Computed values

compound & symmetry & system & experiment & method & remark & result \\
\hline
TiNiSi$_2$ (titanium nickel silicide) & P4/mmm, #123 & uniaxial [001] strain of +3%, laterally clamped & - & WC & - & electronic DOS in a window of about ±0.2 eV centered on the Fermi energy 0.500 states/eV per atom \\
SnGe3Si2N8 & Imm2 & - & - & PBEsol & - & E$_f$ -0.39 eV atom⁻¹ \\
tetragonal CuMnAs & - & - & CuMnAs (tetragonal Cu2Sb type, P4/nmm): ordered moment = 3.6 μB (film, for Mn, 300 K, neutron diffraction) & LDA & - & electronic DOS in a window of about ±0.2 eV centered on the Fermi energy 0.316 states/eV per atom; largest local spin magnetic moment μ$_{spin}$ 3.110 Bohr magnetons \\
cubic perovskite CsCdF3 & Pm-3m & - & - & LDA & - & calculated bandgap energy 3.14 eV \\
AuIn2 & R3m & - & AuIn2 (Fm-3m): volume = 22.91 Å³/atom (diffraction) & PBE & - & volume per atom 24.9 Å^3/atom \\
LiCoF$_4$ (lithium cobalt fluoride) & P2$_1$/c, #14 & -1% strain applied along the [100] axis & - & PBE0 & not the ground state & calculated bandgap energy 4.74 eV \\
GaAlO$_3$ (gallium aluminum oxide) & Cm, #8 & - & - & SevenNet-0+D3(BJ) (machine-learned potential) & - & volume per atom 10.1 Å^3/atom \\
Y2Zn17 & R-3m & - & formation enthalpy = -533 kJ/mol (298 K, Zn vapour pressure) & PBEsol & doubtful: it includes the strain energy of another functional's geometry & E$_f$ -0.25 eV atom⁻¹ \\
ZrVS$_4$ (zirconium vanadium sulfide) & P$\bar{3}$m1, #164 & under biaxial strain of +1% in the (0001) plane, other dimensions fixed & - & PBE+D3(BJ) & doubtful & electronic DOS in a window of about ±0.2 eV centered on the Fermi energy 0.312 states/eV per atom; spin polarisation of the electronic states near the Fermi level 84.03 % \\
CaLaAlO$_4$ (calcium lanthanum aluminum oxide) & I4mm, #107 & - & - & PBEsol & - & electron effective mass m* 0.65 m_e \\
cubic zirconia & - & - & - & r2SCAN+SOC & - & harmonic average of the effective mass of holes over crystal directions 0.713 m_e \\
MoSSe & P6$_3$mc, #186 & +1.5% (0001) biaxial strain & - & PBE+D3(BJ) & - & ε$_s$ 14.2 \\